Simulation summary

At the DFT-PBEsol level, CdMg3Se3Te (space group R3m) shows a softest optical mode frequency at q = 0 (negative if unstable) of 49.72 cm-1, a mean electronic dielectric constant ε_∞ of 5.626 and an isotropically averaged refractive index n(λ → ∞) of 2.372.
At the hybrid DFT (HSE06) level, hexagonal ordered NaZnP0.5As0.5 (space group P-6m2, no. 187) shows a calculated direct band gap of 1.536 eV.
According to HSEsol+SOC, TaRh2 (space group Cmmm) has a volume of 14 Å³ per atom.
According to HSE12s, tetragonal Au2CdSnTe4 (gold cadmium tin telluride) (space group I-42m, no. 121) has an electronic density of states near the Fermi level (within about 0.2 eV) of 0.018 states/eV per atom.
According to DFT-PBEsol, orthorhombic Ti3SeS (space group Cmcm, no. 63) has a calculated electronic band gap of 0.0 eV.
According to DFT (r2SCAN), FrK2I2Br (space group Cm) has a volume of 47 Å³ per atom.
At the r²SCAN+rVV10 level, rhombohedral KTlSr2Br6 (potassium thallium strontium bromide) (space group R3, no. 146) shows a volume of 38 Å³ per atom.
At the DFT (r2SCAN) level, monoclinic ordered Sn0.5Ge0.5Se2 (space group C2, no. 5) shows a maximum zone-centre vibrational frequency of the computational cell of 295.5 cm-1 and a mixing enthalpy with respect to I-42d GeSe2 and I-42d SnSe2 of -1.800 meV atom⁻¹.
According to hybrid DFT (HSE06), rhombohedral ordered Ga0.5Al0.5As (space group R3m, no. 160) (on the lattice of GaAlP2) has a calculated direct band gap of 1.383 eV.
At the HISS level, In2Ga3P3Te2Se (space group Pmm2) shows a volume of 25 Å³ per atom.
At the revM11 level, rutile germania shows a calculated direct band gap of 9.679 eV. Experiment gives it an optical gap of 5.35 eV (rutile, direct-allowed transition).
According to DFT-PBEsol, trigonal Ti6O (titanium oxide) (space group P-31m, no. 162) (-2% uniaxial strain along [11-20]) has a volume of 15 Å³ per atom. In experiments on unstrained Ti6O (P-31m), the volume is 15.43 Å³/atom (diffraction).
At the hybrid DFT (HSE06) level, tetragonal Pb2CuO2F2 (space group I4/mmm, no. 139) (on the lattice of Ba2CuO2F2) shows a softest optical mode frequency at q = 0 (negative if unstable) of -104.3 cm-1.
At the DFT (r2SCAN) level, Ni2STe (space group P-4m2) shows an electronic density of states near the Fermi level (within about 0.2 eV) of 0.842 states/eV per atom and an average Fermi velocity of 3.439 10⁵ m/s.
According to PBEsol+D3(BJ), monoclinic NaLiZnGeSe4 (space group Pc, no. 7) has a volume of 24 Å³ per atom.
At the DD-r²SCANH level, rhombohedral Ag2PtF6 (silver platinum fluoride) (space group R-3, no. 148) (+0.75% shear strain between [1-100] and [0001]) shows a calculated direct band gap of 6.232 eV.